First-principles data

r2SCAN+rVV10 predicts that cadmium sulfide (P6̄m2) has a V/N of 20.7 Å3/atom. As measured, CdS (F-43m) has a volume of 24.81 Å³/atom (diffraction). PET-OMAD-S (machine-learned potential) gives a sheet of InS (on the lattice of InSe) a lowest optical-branch frequency at the BZ center (negative for an imaginary mode) of 42.33 cm^-1. PET-OMAD-S (machine-learned potential) gives ordered Hf₀.₄Zr₀.₄Ti₀.₂N (I4mm) (remark: without LO-TO splitting) a top zone-centre optical mode of 636 cm^-1. GGA-PBE gives ZnHgSTe (R3m) (on the lattice of CdHgSTe) an average nearest-neighbor distance of 2.575 Å and an avg. NN distance at the Zn site (4 neighbors) of 2.671 Å. rev-vdW-DF2 gives PbZnTe₂ (P6̄m2) a calculated E_g (direct) of 0.705 eV. PET-OMat-S (machine-learned potential) gives Sb2FeAlO6 (C2/m) a V/N of 12.1 Å3/atom. GGA-PBE predicts that Re3N2S3 (P-62m) has a V/N of 12.8 Å3/atom. GGA-PBEsol predicts that iron telluride (F4̄3m) (remark: not the ground state) has a density of 6.303 g cm⁻³, an average nearest-neighbor distance of 2.504 Å, a lattice parameter a of 5.782 Å and a d_min(Fe–any atom) of 2.504 Å. Experimentally, FeTe (P4/nmm) has a density of 6.8 g/cm³. GGA-PBE gives TiW (Pm3̄m) (ε_[111] = -1.2%, uniaxial) (remark: without LO-TO splitting) a top zone-centre optical mode of 243 cm^-1. LDA (VWN) predicts that TaMo₂ (Fmmm) has a DOS near E_F (about ±0.2 eV) of 0.535 states/eV per atom and a mean magnitude of the group velocity on the Fermi surface of 7.376 10⁵ m/s. GLLB-SC predicts that defect chalcopyrite mercury thiogallate (I4̄) has a calculated E_g of 2.98 eV. When HgGa2S4 (I-4) is measured, the band gap is 2.79 eV (300 K, data interpreted as indirect gap, unpolarized, optical measurements). GGA-PBEsol gives Y₃CdAlS₇ (P6₃) (+1.5% (0001) biaxial strain) a lattice parameter a of 9.713 Å, a c-axis length of 6.088 Å, a density of 4.210 g cm⁻³, an average nearest-neighbor distance of 2.491 Å, a distance from aluminum to the closest atom in its first coordination shell of 2.245 Å and a longest Al bond length in the first coordination shell of 2.258 Å.